First-principles data

Ti12BCSi4 (#189)
functional: PBE
electronic DOS in a window of about ±0.4 eV centered on the Fermi energy: 0.618 states/eV per atom

W (#229)
functional: PBEsol
elastic stiffness c44: 149.1 GPa
expt.: C44 151.4 GPa (bcc, single crystal, 298 K)

Ga4TeSe2S, sheet
functional: LDA
remark: doubtful
ionization energy: 5.75 eV

Zn5S3SeTe (C222)
functional: Stillinger-Weber (force field)
K0: 81 GPa

Mg3Al2N4 (#15), biaxially strained by -0.75% in the (010) plane
functional: PBEsol
calculated minimum direct band gap: 2.824 eV

V2H (#12), biaxially strained by -1.5% in the (001) plane
functional: PBE
cell length a: 4.376 Å
unit-cell edge length b: 2.912 Å
unit-cell parameter c: 4.534 Å
calculated density: 5.961 g cm⁻³
average nearest-neighbor distance ⟨dNN⟩: 1.799 Å
shortest H–neighbor distance in the first coordination shell: 1.799 Å
expt.: V2H (C2/m): a = 4.457, b = 3.002, c = 4.476 Å (powder, 300 K, on the paper's own axes)

Y3Fe6Al2 (#229)
functional: PBE
magnetic moment: 0.93 μ_B/atom

Ba3In2O3S3 (#44)
functional: MACE-MPA-0 (machine-learned potential)
minimum optical phonon frequency ω_min at the Γ point (imaginary modes negative): -113.8 cm^-1

CuPt-ordered GaP0.5As0.5 (#160)
functional: PBEsol+SOC
calculated band gap Eg: 0.62 eV
expt.: GaP0.5As0.5 (alloy, F-43m): band gap 2.05 eV

AlGaNSb (#7)
functional: LAK
electronic DOS in a window of about ±0.4 eV centered on the Fermi energy: 0.074 states/eV per atom

MgSnAl4O8 (F-43m)
functional: PBE
calculated density: 4.161 g cm⁻³
average nearest-neighbor distance ⟨dNN⟩: 1.982 Å
cell length a: 8.457 Å
average nearest-neighbor distance at the 4-coordinate Sn site: 2.163 Å

Cs2PbSnI6 (P4/mmm)
functional: PBE
volume per atom: 51.4 A^3/atom

PtInAl (#216)
functional: LDA
enthalpy of formation: -0.59 eV atom⁻¹

NiAg11Sn3Sb (#6)
functional: r²SCAN
shortest Sb–neighbor distance in the first coordination shell: 2.648 Å
longest Sb bond length in the first coordination shell: 3.240 Å

MnFeSi (P63/mmc), on the lattice of MnFeGe
functional: PBEsol
magnetic moment: 0.90 μ_B/atom

ordered Ga0.75Al0.25P (#38), biaxially strained by +1.5% in the (001) plane
functional: PBEsol
total (electronic + ionic) dielectric constant: 12.4

ordered NiGe0.25Si0.75 (#38), biaxially strained by +1.5% in the (001) plane
functional: GFN1-xTB (tight binding)
volume per atom: 13.7 A^3/atom

Pb2TeS (R-3m), +1.5% biaxial strain in the (0001) plane
functional: PBE
minimum optical phonon frequency ω_min at the Γ point (imaginary modes negative): -30.79 cm^-1

tetragonal ZrO2
functional: SevenNet-l3i5 (machine-learned potential)
E − E_fluorite: -28.08 meV per atom

PbBr2, sheet
functional: PBEsol
ionization energy: 6.92 eV

GaAl2N3 (#164), biaxially strained by -1.2% in the (0001) plane
functional: LDA
calculated band gap Eg: 1.84 eV
expt.: GaAl2N3 (alloy, P63mc): band gap 4.87 eV (film, optical transmittance and reflectance)

Sn2HfTe4Se2, sheet
functional: PBEsol
enthalpy of formation: -0.38 eV atom⁻¹

TaWN2 (#44), biaxially strained by +0.5% in the (001) plane
functional: PET-MAD-S 1.6 (machine-learned potential)
volume per atom: 10.5 A^3/atom

Ge3Ta5C5Sn3 (#156), P = 8 GPa
functional: rev-vdW-DF2
relative volume change: -6.423 %